Calculated properties

Q: What does SevenNet-l3i5 (machine-learned potential) give for Sc2TmO4I [P4/mmm, tetragonal]?
A: The average volume per atom is 16.3 Å³ per atom.

Q: What does HSE give for NiFeRe [P3m1, trigonal] (remark: not the ground state; doubtful)?
A: The average volume per atom is 13.1 Å³ per atom.

Task: estimate the GGA-PBEsol result for LiPt2Y [I4/mmm, tetragonal] (in the unit cell of YPt2Cu).
Answer: intrinsic resistivity at 300 K 18.3 μΩ·cm

Task: estimate the GW (G0W0@r²SCAN) result for orthorhombic VInO4.
Answer: theoretical lowest direct band-gap energy E_dir 5.483 eV

When Cu2GeS3 (Cc) is measured, the band gap is 1.65 eV (powder, 295 K, quantum-efficiency edge).
Q: What does r²SCAN give for monoclinic Cu2GeS3?
A: The theoretical energy gap is 0.43 eV.

Q: What does mBJ give for AgLaMgP2 [P3m1, trigonal]?
A: The orientationally averaged effective hole mass (harmonic average) is 0.535 mₑ.

Task: estimate the PBEsol+D3(BJ) result for CdHgSe2 [P3m1] (remark: doubtful: it includes the strain energy of another functional's geometry).
Answer: heat of formation -0.28 eV atom⁻¹

Q: What does BEEF-vdW give for SrPtSO6 [P312] (remark: without LO-TO splitting)?
A: The highest optical phonon frequency at Γ is 706 1/cm.

Task: estimate the PET-MAD-S 1.6 (machine-learned potential) result for GaIn2Ag3Pd3Pt3 [Cmm2, orthorhombic].
Answer: Hill shear modulus 43.18 GPa, E_Hill 116.7 GPa, maximum zone-centre vibrational frequency of the computational cell 195.6 1/cm, mixing enthalpy with respect to P4mm PtPdAgGa and P4mm PtPdAgIn 17.97 meV per atom, Poisson's ratio νH in the Hill approximation 0.351 and vL (polycrystal) 3.822 km/s

Task: estimate the SCAN+rVV10 result for Zr3TaSi4Te4 [I4mm].
Answer: D(E) averaged from about 0.4 eV below to about 0.4 eV above EF 0.276 states/eV per atom

Task: estimate the HSE result for NiTiP [P-6m2, hexagonal].
Answer: D(E) averaged from about 0.2 eV below to about 0.2 eV above EF 0.532 states/eV per atom and Fermi velocity averaged over the Fermi surface 3.842 10⁵ m/s

Q: What does PET-MAD-S 1.6+D3(BJ) (machine-learned potential) give for P8Se3S [Cm, monoclinic]?
A: The heat of formation is -0.03 eV atom⁻¹.

Task: estimate the r²SCAN result for TcRbF6 [Fm-3m, cubic] ((110) in-plane biaxial strain of +1%) (remark: without LO-TO splitting).
Answer: highest optical phonon frequency at Γ 669 1/cm

Q: What does GGA-PBEsol give for Al2ZnHf [I4/mmm, tetragonal] (in the unit cell of TaZnAl2)?
A: The D(E) averaged from about 0.2 eV below to about 0.2 eV above EF is 0.651 states/eV per atom, the Fermi velocity averaged over the Fermi surface is 4.663 10⁵ m/s, the directionally averaged bare plasma frequency is 5.480 eV, the intraband plasma energy for polarisation parallel to the basal plane is 5.412 eV, the ωp ∥ c is 5.614 eV and the (ρλ)_avg over directions is 9.416 10⁻¹⁶ Ω m².

Q: What does GGA-PBEsol give for Ni3SnN [Pm-3m]?
A: The average volume per atom is 11.4 Å³ per atom.

Q: What does DD-RSH-CAM give for RbN3 [P4/mmm, tetragonal] (in the unit cell of CsN3)?
A: The theoretical energy gap is 7.20 eV.

Q: What does PBEsol+SOC give for Ag4AuRh [Pmmm, orthorhombic]?
A: The theoretical energy gap is 0.00 eV.

Q: What does r²SCAN give for Pt2NaSe3 [R-3m, rhombohedral] (remark: doubtful)?
A: The static dielectric constant κ is 14.5.

Task: estimate the SevenNet-l3i5 (machine-learned potential) result for CaHOF [R3m, rhombohedral] ((0001) in-plane biaxial strain of -0.8%).
Answer: elastic strain energy 0.672 meV per atom and average in-plane stress (tensile positive) -0.977 GPa

Task: estimate the GGA-PBEsol result for ZnSiN2 [I-42d] (+1% biaxial strain in the (110) plane).
Answer: lowest zone-center optical phonon frequency (negative if imaginary) 175.4 1/cm

Q: What does HSE give for K2AuBr2Cl2 [Cmmm] (-1.5% biaxial strain in the (001) plane, other dimensions held)?
A: The theoretical energy gap is 0.00 eV.

As measured, MoTaN (P4/nmm) has a volume of 12.34 Å³/atom (diffraction).
Q: What does SG4 give for MoTaN [P4/nmm, tetragonal]?
A: The average volume per atom is 12.2 Å³ per atom.

In the lab, unstrained TaInO4 (P2/c) shows a highest zone-centre phonon of 829 cm⁻¹ (powder, Raman scattering).
Task: estimate the r²SCAN result for TaInO4 [Cmmm, orthorhombic] (under uniaxial strain of +1% in the [100] direction) (remark: without LO-TO splitting).
Answer: highest optical phonon frequency at Γ 799 1/cm

Task: estimate the HSE result for Nb2MgO5 [Cmcm, orthorhombic].
Answer: heat of formation -2.60 eV atom⁻¹

In experiments on Ag2GeS3 (Cmc21), the formation enthalpy is -198 kJ/mol (298 K, EMF).
Task: estimate the optPBE-vdW result for Ag2GeS3 [Cc, monoclinic].
Answer: heat of formation -0.31 eV atom⁻¹

Task: estimate the GGA-PBEsol result for Cd2KRbAs2 [P-3m1, trigonal].
Answer: average volume per atom 30.4 Å³ per atom

Task: estimate the GGA-PBEsol result for AlGa2InAsSb3 [Cm, monoclinic].
Answer: Hill shear modulus 29.61 GPa, E_Hill 74.95 GPa, maximum zone-centre vibrational frequency of the computational cell 332.2 1/cm, mixing enthalpy with respect to Cm Ga3AlAsSb3 and Cm In3AlAsSb3 -10.05 meV per atom, Poisson's ratio νH in the Hill approximation 0.266 and hardness (Vickers, empirical estimate) 4.471 GPa

Q: What does PBEsol+D3 give for Zn4Hg3Se7 [I-4m2, tetragonal]?
A: The theoretical lowest direct band-gap energy E_dir is 0.255 eV.

Task: estimate the r²SCAN+D4 result for AlHg2CuS4 [I-4, tetragonal].
Answer: me* 0.11 mₑ

Q: What does r²SCAN+D3(BJ) give for MoVS2Se2 [P3m1] (at 4 GPa)?
A: The volume change is -6.778 %.

Q: What does HSE give for PtHf3S7Te [R3m, rhombohedral]?
A: The theoretical lowest direct band-gap energy E_dir is 1.365 eV and the orientationally averaged effective hole mass (harmonic average) is 0.950 mₑ.

Task: estimate the GGA-PBEsol result for InIrFeTi [F-43m, cubic].
Answer: D(E) averaged from about 0.2 eV below to about 0.2 eV above EF 0.281 states/eV per atom, Fermi velocity averaged over the Fermi surface 2.112 10⁵ m/s, Hill shear modulus 91.68 GPa, E_Hill 240.5 GPa, elastic stiffness coefficient c11 311.6 GPa and elastic stiffness coefficient c12 163.1 GPa